formula & space group & system & functional & remark & result & measured \\
\hline
Ta$_3$Mo$_2$ & Fmmm & (0 1 0) facet, slab thickness = 9.2 Å & BLYP & doubtful: it includes the strain energy of another functional's geometry & surface energy 1.99 J/m² & - \\
CaLi$_2$ & - & slab cut parallel to the (10$\bar{1}$0) plane, thickness ≈ 11 Å, Sr substituted for the outermost Ca & BLYP & - & workfunction 2.23 eV & - \\
ZnAl3C3 & R3m & - & PBEsol & - & volume per atom 11.7 Å³/atom & - \\
Tl6Al2Ga4S3Se9 & Cm & - & PBE+D4 & doubtful: it includes the strain energy of another functional's geometry & mixing energy relative to Tl$_2$Ga$_2$SSe$_3$ and Tl$_2$Al$_2$SSe$_3$ in the P3m1 structure -3.857 meV atom⁻¹ & - \\
TiW2TaSi4 & Pmm2 & - & WC & doubtful: it includes the strain energy of another functional's geometry & E$_{form}$ -0.27 eV atom⁻¹ & - \\
cadmium sulfide (CdS) & - & slab cut parallel to the (11$\bar{2}$0) plane, ≈8-Å-thick layer & PBE & - & E$_{vac}$ − E$_{VBM}$ 6.05 eV & - \\
aluminum thiophosphate (AlPS$_4$) & I$\bar{4}$ & (1 0 0) facet, slab thickness = 8.3 Å & r2SCAN & - & conduction band minimum below the vacuum level 4.39 eV & - \\
TiCo$_2$Be & Fm$\bar{3}$m & (1 1 0) facet, slab thickness = 3.9 Å & r2SCAN & - & DOS within ~0.2 eV of E$_F$ 0.743 states/eV per atom & - \\
PdNiSi$_2$ & P2$_1$/m & V$_{Si}$[0] (8-fold site), supercell of 32 atoms & r2SCAN & - & DOS within ~0.4 eV of E$_F$ 0.283 states/eV per atom & - \\
corundum-type gallium oxide & - & Mg$_{Ga}$, site fraction 1/16 & PBEsol & - & theoretical maximum gap around the Fermi energy 2.825 eV; theoretical HOMO-LUMO gap 0.000 eV & undoped Ga2O3 (α, corundum, R-3c): band gap = 5.1 eV \\
Zr$_2$Ti$_2$C$_3$N & R3m & - & revTPSS & doubtful: it includes the strain energy of another functional's geometry & E$_{form}$ -1.19 eV atom⁻¹ & - \\
hafnium oxide (HfO$_2$) & - & slab cut parallel to the (100) plane, ≈7-Å-thick layer & PBEsol & - & unit-cell parameter a 3.552 Å; cell length b 5.131 Å; average nearest-neighbour interatomic distance 2.005 Å; thickness between the outermost atoms 5.669 Å & - \\
WC-type chromium monocarbide & - & - & MACE-MPA-0 (machine-learned potential) & - & E$_{form}$ 0.05 eV atom⁻¹ & - \\
Mo$_2$Re & Fmmm & - & PBE & - & volume per atom 15.6 Å³/atom & - \\
AlN & F-43m & Ge substituting for Al, 1 in 27 & PBE+D3 & doubtful: it includes the strain energy of another functional's geometry & substitution energy E$_{sub}$ 4.13 eV & - \\
MgZn$_2$O$_3$ & Imm2 & (0 1 0) facet, slab thickness = 19.4 Å & revPBE & - & theoretical direct gap E$_g$,dir 1.673 eV & MgZn2O3 (alloy, P63mc): band gap = 3.99 eV (film, optical transmission) \\
ordered SiAs$_{0.5}$P$_{0.5}$ & - & two-dimensional structure & r2SCAN & - & E$_{vac}$ − E$_{VBM}$ 5.90 eV & - \\
Ga$_2$Al$_2$P$_3$As & Cm & - & PBE & - & m$_h$* (harmonic average over directions) 0.214 mₑ & - \\
wurtzite indium nitride & P6$_3$mc & (10$\bar{1}$0) facet, slab thickness = 6.1 Å & PBEsol & - & theoretical direct gap E$_g$,dir 0.626 eV & bulk InN (P63mc): band gap = 0.7 eV (300 K, direct) \\
TiNbO$_4$ & P2$_1$/c & - & MACE-MPA-0 (machine-learned potential) & - & lowest optical-branch frequency at the BZ center (negative for an imaginary mode) -63.76 cm-1 & - \\
diamond-cubic germanium & Fd$\bar{3}$m & As$_{Ge}$, site fraction 1/32 & GFN1-xTB (tight binding) & - & DOS within ~0.4 eV of E$_F$ 0.209 states/eV per atom & - \\
ordered Al$_{0.5}$Ga$_{0.5}$As & Cm & V$_{Al}$[0] (site 2 of 2), supercell of 32 atoms & LDA & - & theoretical maximum gap around the Fermi energy 0.663 eV; theoretical HOMO-LUMO gap 0.000 eV & - \\
CoFe & P21/m & (010) surface, 8.0 Å film & PBE & - & surface energy 2.31 J/m² & - \\
ZnAl$_6$SiN$_8$ & Pm & Al$_{i}$[0], supercell of 32 atoms & PBE & - & theoretical maximum gap around the Fermi energy 1.514 eV; theoretical HOMO-LUMO gap 0.000 eV & - \\